Calculated properties

At the revTPSS level, a (110) film of ZnSe (about 8 Å thick, with O for the outermost Se) shows an electron affinity of 4.69 eV. At the HSE06@PBE level, the (0001) face of phenacite-type Ge3N4 (film thickness 7.7 Å) shows an electron affinity of 4.75 eV. According to GGA-PBEsol, a substitutional cadmium impurity at the aluminum site in 2H delafossite AlAgO2 (substitution level 1/8) has a substitution energy of 7.54 eV. According to PET-OMat-S (machine-learned potential), the (100) surface of WNb (space group Cmmm) (11.2 Å film) has a surface energy of 3.06 J/m2. According to GGA-PBE, the (11-20) surface of PbSnSSe (space group P3m1) (6.2 Å film) (remark: doubtful: it includes the strain energy of another functional's geometry) has a surface energy of 0.34 J/m2. Experiment gives undoped Si3N4 (P31c) an optical gap of 5.6 eV (powder, diffuse reflectance edge). According to PBE0@PBE, a neutral nitrogen-site vacancy (site 1 of 4) in alpha-Si3N4 (simulation box of 28 atoms) has a calculated widest gap near the Fermi level of 1.926 eV, a calculated gap between filled and empty levels of 1.893 eV, a net spin moment of the cell of 1 μB and a largest spin moment on one atom of 0.208 μB. At the GGA-PBEsol level, Hf2N2Se (space group P-3m1) shows a formation energy of -1.80 eV/atom. At the GGA-PBE level, Sn substituting for Ga in In3GaAs4 (space group P-43m) (1 in 4) (remark: doubtful) shows a substitution energy of 0.81 eV. According to HSE06@PBE, a sheet of Sn3ZnO4 (space group Amm2) (2 layers) has a calculated band gap of 1.99 eV. At the GGA-PBE level, CuPt-ordered In0.5Al0.5P (space group R3m) shows a bulk modulus of 70 GPa. According to PET-MAD-S 1.6 (machine-learned potential), Mg3ZnSe4 (space group R-3m) has a formation energy of -1.23 eV/atom. According to PBEsol+D3, a neutral Sb vacancy in Al3PAsSb (space group P3m1) (24-atom cell) (remark: doubtful) has a net spin moment of the cell of 0.960 μB. At the PBE0@PBE level, a sheet of PbSnO2 (space group P4/nmm) (3 layers) shows a calculated band gap of 2.24 eV. At the r²SCAN level, Co2CuAl (space group C2/c) shows a calculated band gap of 0.00 eV. At the GGA-PBEsol level, neutral antisite aluminum on the indium sublattice in ordered In0.5Al0.5P0.5Sb0.5 (space group Pmm2) (relative to the pure elements, supercell of 32 atoms) shows a formation energy of -0.36 eV. According to r²SCAN, a neutral Zr-on-Pb antisite in Pb2ZrTiO6 (space group Pmm2) (30-atom cell) has a largest spin moment on one atom of 0.381 μB. Measurements on InN (P63mc) find an electron affinity of 5.8 eV (approximate value). According to GGA-PBEsol, the (1 1 0) face of cubic InN (film thickness 5.3 Å) has an electron affinity of 4.62 eV. According to GFN1-xTB (tight binding), MoW2NbSe8 (space group Imm2) has a bulk modulus of 52 GPa. At the PET-OMat-S (machine-learned potential) level, a neutral thallium-site vacancy in NaCl-type TlBr (32-site supercell, μ_Br at the Br-rich limit) shows a formation energy of -0.42 eV. As measured, WTe2 (Pmn21) has a density of 9.4 g/cm³. According to rev-vdW-DF2, 2H-WTe2 has a lattice constant a of 3.542 Å, a lattice constant c of 14.16 Å, a density of 9.477 g/cm³, a mean distance to the nearest neighbour of 2.737 Å and a mean spacing of the layers of 7.079 Å. At the GGA-PBEsol level, the (0 1 0) face of Hf3P2 (space group Pnma) (film thickness 5.3 Å) shows a surface energy of 2.28 J/m2. According to GGA-PBE, HfMg (space group P-6m2) has a calculated band gap of 0.00 eV. According to GGA-PBEsol, TeMoO6 (space group P4mm) has a density of 4.854 g/cm³, a mean distance to the nearest neighbour of 1.850 Å, a lattice constant a of 5.331 Å, a lattice constant c of 3.847 Å and a mean distance from Te to its 6 nearest neighbours of 1.907 Å. At the rev-vdW-DF2 level, a neutral sulfur-site vacancy (site 1 of 2) in NiPS3 (space group C2/m) (simulation box of 30 atoms) shows a largest shift of a host atom of 0.327 Å. At the HSE06@PBE level, ordered Ga0.5Al0.5P0.25As0.75 (space group P-4m2) shows a calculated widest gap near the Fermi level of 1.908 eV and a calculated gap between filled and empty levels of 1.908 eV. At the GGA-PBEsol level, neutral antisite silicon on the germanium sublattice (site 1 of 2) in Si2CGe (space group R3m) (relative to the pure elements, supercell of 32 atoms) shows a formation energy of -0.25 eV. According to PET-OMat-S+D3(BJ) (machine-learned potential), a two-dimensional (2D) nanosheet of BiSbSe2Te (space group R3m) (number of layers: 3) has a cleavage energy of 0.41 J/m2. According to LDA (VWN), a film with its surfaces parallel to the (111) planes of FeNi3 (roughly 10 Å in thickness, outermost Ni sites occupied by Pd) (remark: doubtful) has a spin polarisation near the Fermi level of -52.74 %. According to GGA-PBEsol, MoNbSi3C5 (space group Cm) has a formation energy of 0.25 eV/atom. According to GGA-PBEsol, a neutral phosphorus-site vacancy (next to 1 Ga and 3 In) in ordered In0.25Ga0.75P0.75As0.25 (space group P3m1) (simulation box of 32 atoms) has a mean outward shift of the defect site's first shell of neighbours of -0.189 Å and a largest shift of a host atom of 0.341 Å. At the PET-OMat-S (machine-learned potential) level, ordered W0.75Mo0.25O3 (space group Cm) shows a bulk modulus of 178 GPa. At the GGA-PBEsol level, the (1 1 0) face of rock-salt LaTe (film thickness 9.0 Å) shows a work function of 2.94 eV.